compound, space group, system, expt., theory, volume [Å³ per atom]
Cd₂Cs₂Cl₃Br₃, P-6m2, -, -, GGA-PBE, 35.1
Cu₂CoAl intermetallic, P-3m1, +0.75% uniaxial strain along [0001], -, EAM (force field), 12.7
InGa3As2Sb2, Amm2, +1.5% biaxial strain in the (010) plane, -, PET-OMat-S (machine-learned potential), 29.0
potassium lead arsenide KPbAs, P4₂/mmc, -, -, optB88-vdW, 37.4
Li6Hf2O7, C2/c, +1.5% biaxial strain in the (001) plane, -, PET-OMat-S (machine-learned potential), 10.6
GaScSe₂Te, R3m, -, -, LDA, 22.9
In₄TeSeS₂, Pm, -, -, GGA-PBEsol, 25.9
PdAu₃ intermetallic, I4/mmm, -0.75% uniaxial strain along [001], -, r²SCAN, 16.9
GaBN₂, Pmm2, -, -, rev-vdW-DF2, 12.0
Ga₂PAs, P3m1, +0.8% biaxial strain in the (0001) plane, -, GFN1-xTB (tight binding), 23.5
zirconium diselenide (ZrSe₂), P2₁/c, -, -, GGA-PBEsol, 22.7
indium gallium selenide InGa₃Se₄, P3m1, -2.4% uniaxial strain along [11-20], -, revPBE+D3(BJ), 25.5
α-gallium oxide, -, at 6 GPa, "Ga2O3 (C2/m) at ambient pressure: volume = 10.44 Å³/atom (273 K, diffraction)", GFN1-xTB (tight binding), 10.0
indium (In), Im-3m, -, In (I4/mmm): volume = 26.14 Å³/atom (diffraction), GGA-PBEsol, 25.4
BST50 (BaSrTi₂O₆), P4mm, +3% biaxial strain in the (001) plane, -, GGA-PBEsol, 12.7
Ti₃NbCo₈ intermetallic, R3m, +3% biaxial strain in the (11-20) plane, -, MACE-MPA-0 (machine-learned potential), 13.0
Ge₂Si, P3m1, +4.5% biaxial strain in the (0001) plane, -, SevenNet-l3i5 (machine-learned potential), 23.8
sodium bismuth titanate (NaBiTi₂O₆), Cmm2, at 4 GPa, -, LDA, 11.3
Ga₅PAs₄, R3m, +2% biaxial strain in the (0001) plane, -, GFN1-xTB (tight binding), 24.4
La₂NP, R-3m, -4.5% biaxial strain in the (0001) plane, -, vdW-DF2, 23.0
lanthanum bismuth aluminum oxide LaBiAl₂O₆, I-42m, -, -, MACE-MPA-0 (machine-learned potential), 11.2
HgMgAsBr, R3m, -, -, PET-OMat-S (machine-learned potential), 31.8
Re₄SSeTe₆, P3m1, -, -, rev-vdW-DF2, 23.9
MgBrI, P3m1, -, -, PET-MAD-S 1.6+D3(BJ) (machine-learned potential), 30.1
Ni₂AgSn intermetallic, F-43m, -, -, GGA-PBE, 15.1
copper mercury lead telluride Cu₂HgPbTe₄, I-42m, -, -, PET-MAD-S 1.6 (machine-learned potential), 31.4
anti-K2NiF4-type Sr₄P₂O, -, -, -, SevenNet-l3i5+D3(BJ) (machine-learned potential), 25.9
trigonal Te, P3121, -, volume = 33.99 Å³/atom (diffraction), PBE+D3, 33.8
cubic lead hafnate, -, started as Pmmm, PbHfO3 (Pbam): volume = 13.97 Å³/atom (diffraction), GGA-PBE, 14.3
hafnium tungsten sulfide HfWS₅, I4mm, -, -, PET-MAD-S 1.6 (machine-learned potential), 34.1
lanthanum lutetium aluminum oxide LaLuAl₂O₆, I-42m, -2% uniaxial strain along [110], -, GGA-PBE, 10.6
cesium bismuth bromide perovskite, -, +1.5% uniaxial strain along [1-100], unstrained Cs3Bi2Br9 (P-3m1): volume = 38.79 Å³/atom (diffraction), PET-MAD-S 1.6 (machine-learned potential), 39.8